DFT results

| Crystal | Space group | System | expt. | Method | Result |
|---|---|---|---|---|---|
| MoO6Sc2 | P-31m, no. 162 | - | - | an independent-particle absorption spectrum (r2SCAN+rVV10, shifted to HSE06's gap) | birefringence at 589 nm 0.157; refractive index at 589 nm 2.66; calculated height of the onset of absorption above the band gap 0.05 eV |
| AlCFN2 | Pmmm, no. 47 | - | - | HSE06, of the electrons alone, at long wavelengths | birefringence 0.506; refractive index 1.695 |
| BiScSe2 | R-3m, no. 166 | wavelength: 633, thickness: 10 | - | r2SCAN+rVV10, for the best-conducting or the mean polarisation | energy of the lowest plasmon for the best-conducting or the mean polarisation 1.37 eV; photon energy at which transitions between bands give an ε2 of 1 for the best-conducting or the mean polarisation 1.22 eV |
| glaserite-type K3O8ScV2 | - | - | - | r2SCAN meta-GGA | energy of formation -2.79 eV/atom |
| AcAsCa2O6 | R3, no. 146 | - | - | GGA-PBEsol | energy of formation -2.67 eV/atom |
| AsBiCd2O6 | Cmc2_1, no. 36 | - | - | r2SCAN meta-GGA | density 7.09 g/cm³; energy above competing phases -26 meV/atom; cohesive energy 3.84 eV/atom |
| Br4LiSc | P2/c, no. 13 | - | - | rev-vdW-DF2 | net moment 0.00 μB/atom |
| Hg2IInSe3 | P2_1, no. 4 | - | - | r2SCAN meta-GGA | net moment 0.00 μB/atom |
| SrCu2O2 | I41/amd | - | band gap 3.3 eV | HSE06 hybrid DFT | calculated least direct gap 3.18 eV |
| AgCuI2 | P-4m2, no. 115 | - | - | HSE06 hybrid DFT | calculated least direct gap 2.40 eV |
| ordered Mg0.6Cd0.4 | P4/mbm, no. 127 | - | - | r2SCAN meta-GGA | share of sunlight that a flat surface absorbs 13 %; plasmonic quality −ε1/ε2 at 250 nm 4.70; reflectance at 250 nm 85 %; transmittance of daylight through a film 10 nm thick 21 % |
| LuScW2N6 | Cm | - | - | HSE06 hybrid DFT | calculated band gap 2.47 eV |
| MoO3·H2O | Ama2, no. 40 | - | - | r2SCAN+rVV10 | net moment 0.00 μB/atom |
| Sr2BiNbO6 | P1 | - | - | r2SCAN meta-GGA | energy of formation -2.67 eV/atom |
| HoP | Fm-3m, no. 225 | - | volume 22.26 Å³/atom (diffraction) | r2SCAN meta-GGA | volume 22.4 Å³/atom |
| CsPd2P2 | I4/mmm | wavelength: 633, thickness: 10 | - | GGA-PBEsol | least plasma energy over polarisations 1.08 eV; width of the clear window above the lowest plasmon 0.00 eV; reflectance at 633 nm 26 %; plasmonic quality −ε1/ε2 at 633 nm 0.00; lightness L* 68; redness a* -16 |
| ClNaO3 | R3, no. 146 | - | - | r2SCAN meta-GGA | calculated least direct gap 6.07 eV |
| BeN2Sr2 | I4/mmm, no. 139 | temperature: 300, bands: hse06, carriers: holes, doping: 19 | - | phonons at Γ and the response to a field (r2SCAN+rVV10) | static permittivity, as AMSET was given it 15.4; polar phonon's effective energy 50 meV |
| ClI3 | Pmmn, no. 59 | - | - | r2SCAN+rVV10 with independent particles and HSE06's gap, at long wavelengths | long-wave birefringence by independent particles 1.389; long-wave refractive index by independent particles 2.61 |
| BrClPd | P2_1/c, no. 14 | - | - | DD-r2SCANH with spin-orbit coupling | excess of the least direct gap over the band gap by DD-r2SCANH 0.05 eV |
| AuCs3Sn4 | Pmmn, no. 59 | - | - | r2SCAN+rVV10 | density 5.28 g/cm³; energy above competing phases -26 meV/atom; cohesive energy 2.93 eV/atom |
| CdF6InLi | P-31c, no. 163 | temperature: 300 | - | Boltzmann equation in PET-MAD, on a structure that the potential relaxed and DFT didn't | share of the lattice thermal conductivity that is tunnelling between modes at 300 K by the Boltzmann equation in a learned potential 13 %; share of the heat-carrying phonons' scattering that is by four-phonon collisions at 300 K by the Boltzmann equation in a learned potential 9 %; free path beyond which half of the heat is carried at 300 K by the Boltzmann equation in a learned potential 18.7 nm |
| AlAs2KZn | P3m1, no. 156 | - | - | r2SCAN meta-GGA | density 3.82 g/cm³; cohesive energy 2.90 eV/atom |
| RhAuAl4 | I41/amd | - | - | r2SCAN, for the best-conducting or the mean polarisation | energy of the lowest plasmon for the best-conducting or the mean polarisation 16.85 eV |
| Au3CsS2 | P-3m1, no. 164 | - | - | r2SCAN meta-GGA | calculated Kane energy of the transition across the least direct gap 3.55 eV |
| Li2ZrF6 | P-31m | - | - | r2SCAN meta-GGA | quadrupole resonance frequency of ⁷Li 0.010 MHz; quadrupole coupling of ⁷Li 0.020 MHz |
| GeI3Na | Cmc2_1, no. 36 | - | - | HSE06 hybrid DFT | calculated least direct gap 2.80 eV |
| LiPd | Fd-3m, no. 227 | - | LiPd (P-6m2): volume 13.85 Å³/atom (diffraction) | r2SCAN meta-GGA | volume 14.3 Å³/atom |
| AsNiP7 | C2/m, no. 12 | temperature: 300 | - | Boltzmann equation in r2SCAN+rVV10 | mean lattice thermal conductivity at 300 K by the Boltzmann equation in r2SCAN 22.97 W/(m K) |
| CoScTe | F-43m, no. 216 | - | - | r2SCAN+rVV10 | net moment 0.00 μB/atom |
| AgInP2Se6 | R3, no. 146 | - | - | rev-vdW-DF2 | net moment 0.00 μB/atom |
| beta-GaTe | - | - | - | r2SCAN+D4 | net moment 0.00 μB/atom |